Computed values

With r2SCAN, we obtain for hexagonal Zr6GaAl (P-6m2, #187) a V/N of 21 Å³ per atom.
With PET-OMAD-S+D3(BJ) (machine-learned potential), we obtain for monoclinic AuCl3 (gold(III) chloride) (P2_1/c, #14) (under an applied pressure of 2 GPa) a V/N of 21 Å³ per atom. When AuCl3 (P21/c) at ambient pressure is measured, the volume is 26.81 Å³/atom (diffraction).
Calculations on trigonal Nb3TiGe2Sn2 (P3m1, #156) with PET-OMAD-S (machine-learned potential) yield a bulk elastic modulus of 127 GPa.
With r²SCAN+D3(BJ), we obtain for ScBr2I (C2/m) (+2.4% biaxial strain in the (001) plane) a V/N of 34 Å³ per atom.
With sX-LDA, we obtain for monoclinic MgSc2HfN4 (P2/m, #10) a calculated energy gap of 0.4 eV.
Calculations on hexagonal MgNi2Al (P6_3/mmc, #194) with vdW-DF-cx yield a calculated energy gap of 0.0 eV.
Calculations on trigonal Zr3NbMg2C2 (P3m1, #156) with HSE12 yield a V/N of 18 Å³ per atom.
With LDA, we obtain for rhombohedral Y2O3 (yttria) (R-3c, #167) a calculated energy gap of 4.4 eV. When Y2O3 (cubic, Ia-3) is measured, the band gap is 5.6 eV.
With SOGGA, we obtain for monoclinic RbAsI4O12 (C2, #5) (remark: doubtful) a m_h* (harmonic average over directions) of 4.568 m_0.
Calculations on Ca2LuPt7P3 (I-4m2) with SG4 yield a calculated energy gap of 0.0 eV.
With PBEsol, we obtain for tetragonal W4Ni (I4/m, #87) ((001) in-plane biaxial strain of -3%, no out-of-plane cell relaxation) a density of states within about 0.2 eV of the Fermi energy of 0.790 states/eV per atom, a strain energy per atom of 56.76 meV atom⁻¹ and a ⟨σ_∥⟩ (tension positive) of -21.87 GPa.
Calculations on LiBa4Bi3O12 (Im-3m) (-1% uniaxial strain along [111]) with PBEsol yield a V/N of 15 Å³ per atom.
Calculations on orthorhombic MgTa2S4 (Imm2, #44) (under an applied pressure of 4 GPa) with SG4 yield a Hill-averaged shear modulus G_H of 38.50 GPa, a Hill Young's modulus E_H of 104.1 GPa, a Poisson's ratio (Hill) of 0.352, a longitudinal sound speed in the polycrystalline material of 4.868 km s⁻¹, a transverse sound velocity v_t of the polycrystalline aggregate of 2.328 km s⁻¹ and a Debye temperature Θ_D from the average sound velocity of 302.1 K.
With r2SCAN, we obtain for Fe2AlB2 (Cmmm) a net spin moment of 0.6 μ_B/atom. Experimentally, it has a net moment of 0.48 μB/atom (at 2 K, by magnetometry, on a single crystal).
Calculations on monoclinic Cd5ZnS2Te4 (Cm, #8) with HSE06 yield a calculated direct band gap of 1.393 eV.
Calculations on triclinic C3H5N9 (P-1, #2) (+3% biaxial strain parallel to (001)) with HSE06+D3 yield a calculated energy gap of 4.7 eV.
Calculations on monoclinic CH7P7Se4 (Pc, #7) with EV93 yield a calculated energy gap of 0.8 eV.
With r²SCAN+D4, we obtain for tetragonal CO2 (carbon dioxide) (P4_2/mnm, #136) a calculated energy gap of 7.3 eV.
With r2SCAN, we obtain for cubic Ni2SiGe (Fm-3m, #225) (under an applied pressure of 4 GPa) a V/N of 12 Å³ per atom.
With r2SCAN, we obtain for L12 TiIr3 (under an applied pressure of 4 GPa) a lattice parameter a of 3.835 Å, a mass density of 18.38 g/cm^3, an avg. NN distance r_NN of 2.712 Å, a shortest Ir nearest-neighbour distance of 2.712 Å, a longest Ir bond length in the first coordination shell of 2.712 Å and a volume change of -1.213 %. As measured, TiIr3 (Pm-3m) at ambient pressure has a = 3.845 Å (diffraction).
Calculations on orthorhombic Y4GeBiSe2 (Imma, #74) (Imma atomic arrangement with 46% mixed pairs) with PBEsol yield a V/N of 25 Å³ per atom.
Calculations on hexagonal CeHI2 (P6_3/mmc, #194) with rev-vdW-DF2 yield a mass density of 5.784 g/cm^3, an avg. NN distance r_NN of 2.799 Å, a lattice parameter a of 4.123 Å, a c-axis length of 15.40 Å and an avg. NN distance at the Ce site (3 neighbors) of 2.381 Å.
With r2SCAN, we obtain for tetragonal La3Mg4Y (P4/mmm, #123) (remark: without LO-TO splitting) a highest phonon wavenumber at q = 0 (without LO–TO splitting) of 212 cm^-1.
Calculations on rhombohedral In7P4As3 (R3m, #160) with GFN1-xTB (tight binding) yield a V/N of 27 Å³ per atom.
Calculations on Xe (P63/mmc) (at 2 GPa) with HSE06+D3 yield a volume change of -32.06 %.
With r2SCAN, we obtain for hexagonal TaS (tantalum monosulfide) (P6_3/mmc, #194) an elastic constant C13 of 157.4 GPa, an elastic constant C33 of 346.1 GPa, an elastic constant C44 of 177.3 GPa, a Poisson's ratio (Hill) of 0.287, a longitudinal sound speed in the polycrystalline material of 5.484 km s⁻¹ and a transverse sound velocity v_t of the polycrystalline aggregate of 2.999 km s⁻¹.
With rMS-RPBEl, we obtain for cubic YBi (yttrium bismuthide) (Pm-3m, #221) (in the ScBi lattice) (remark: doubtful) an average Fermi velocity of 3.561 10⁵ m/s.
Calculations on tetragonal K2CdTiO4 (I-4, #82) with AM05 yield a formation energy from the elements of -2.1 eV per atom.
Calculations on hexagonal Sc5Al (P-62m, #189) with HSE06 yield a density of states within about 0.2 eV of the Fermi energy of 1.015 states/eV per atom.
Calculations on monoclinic K3NaAg2SbBi (Pm, #6) (Pm atomic arrangement with 52% mixed pairs) with r2SCAN (remark: doubtful: a label or description may not fit the structure that was computed) yield a total energy with respect to the Pm configuration with 48% unlike-atom pairs of 1.686 meV atom⁻¹.
Calculations on tetragonal Fe4N3 (I4/mmm, #139) with r2SCAN yield a net spin moment of 1.5 μ_B/atom.
With PBEsol, we obtain for monoclinic Bi2InS4I (C2/m, #12) (-3% biaxial strain parallel to (001)) an average electron effective mass of 0.37 m_0.